Computed values

According to DFT (PBEsol), MgAgAs-type ErNiSb has a bulk modulus K of 93 GPa. At the r²SCAN-L level, zirconium triselenide (No. 11) ((001) in-plane biaxial strain of +3%, no out-of-plane cell relaxation) shows a strong optical absorption onset E_onset at 10 μm⁻¹ of 1.783 eV, a 589 nm reflectivity of 30.93 %, an index of refraction at 589 nm of 3.424, an extinction coefficient κ (λ = 589 nm) of 0.509, an index of refraction at 193 nm of 1.063 and an extinction coefficient κ (λ = 193 nm) of 1.845. According to HSE06 hybrid DFT, As1 F5 Fr2 O1 (No. 107) (remark: doubtful: two programs disagree under PBEsol) has a shortest As–neighbor distance in the first coordination shell of 1.655 Å. According to TPSS, Ge1 Ir2 Si1 Sr2 (No. 99) has a mean atomic volume of 23.6 Å³ per atom. At the PET-OMat-S (machine-learned potential) level, Br5 Cl1 Cr1 Cs2 (No. 107) ((001) biaxial strain, ε = +2.4%) shows an E_strain of 0.765 meV per atom and a direction-averaged in-plane stress σ_ip (positive for tension) of 0.135 GPa. At the DFT (PBEsol) level, Cd1 Co7 O8 (No. 156) (remark: not the ground state) shows a magnetic moment of 1.20 μB/atom. According to SOGGA11, Co1 Mo1 Ti1 W1 (No. 44) has a magnetic moment of 0.24 μB/atom. At the DFT (PBEsol) level, Al4 C5 Zr2 (No. 166) (+1.5% axial strain in the [1-100] direction) shows a mean atomic volume of 12.0 Å³ per atom. Experiment gives unstrained Al4 C5 Zr2 (R3m) a volume of 11.86 Å³/atom (diffraction). According to TASK, Pb5Hf3Ti2O15 (R3m) (at 15 GPa) has a calculated band gap of 3.48 eV. At the r²SCAN+D3(BJ) level, Bi2 Na2 O2 S1 Se1 (No. 99) shows a hole eff. mass (directional harmonic avg.) of 0.766 m0. According to HSE06 hybrid DFT, Al5 As5 Ga1 Sb1 (No. 25) (+4.5% [100]/[010] shear strain) has a calculated band gap of 1.55 eV. At the evGW0@PBEsol level, Ba1 Ca1 Ge1 S4 (No. 11) shows a calculated E_g^dir of 4.291 eV. According to SevenNet-l3i5 (machine-learned potential), C8 Si4 Ta1 Zr3 (No. 1) has an E_form of -0.14 eV per atom. At the rVV10 level, uranium monoantimonide (No. 225) shows a calculated band gap of 0.00 eV. Experimentally, USb (Fm-3m) has a band gap of 0 eV (NaCl type, metallic, no gap). At the PBEsol+U level, cubic perovskite BaNpO3 shows a max. atomic spin moment m_s of 2.622 μ_B. According to M08-HX, C4H7BrINS2 (Cc) (-4.5% uniaxial strain along [100], other dimensions held) has a calculated band gap of 5.96 eV. According to r2SCAN meta-GGA, Ge4 Ni1 Pd1 Pt6 (No. 6) has a density of states within about 0.4 eV of the Fermi energy of 0.282 states/eV per atom. At the DFT (PBEsol) level, Mn1 O4 Ti1 V1 (No. 8) ((010) in-plane biaxial strain of +1.6%, no out-of-plane cell relaxation) (remark: doubtful) shows an E_strain of 5.973 meV per atom. According to r2SCAN meta-GGA, Ag1 Hf2 Pd3 (No. 99) has a density of states within about 0.2 eV of the Fermi energy of 0.335 states/eV per atom, a G_Hill of 63.17 GPa, a polycrystalline Young's modulus (Hill) of 167.9 GPa, a C11 of 216.7 GPa, a C12 of 157.0 GPa and a C13 of 117.4 GPa. According to HSE06 hybrid DFT, lead tetroxide (No. 55) ((001) biaxial strain, ε = +0.5%) has an electron band mass of 0.47 m0. At the r²SCANh level, C10H6N2O2 (No. 2) shows a calculated E_g^dir of 2.648 eV. At the r2SCAN meta-GGA level, Al1 Ga4 P5 (No. 160) ((0001) biaxial strain, ε = +2.4%) shows an electron band mass of 0.20 m0. According to HSE06 hybrid DFT, Al1 Ge1 Ta1 (No. 107) has an E_form of -0.13 eV per atom. At the HSE06 hybrid DFT level, Ga6 In1 P6 Sb1 (No. 160) (remark: doubtful: it includes the strain energy of another functional's geometry) shows an E_form of -0.39 eV per atom.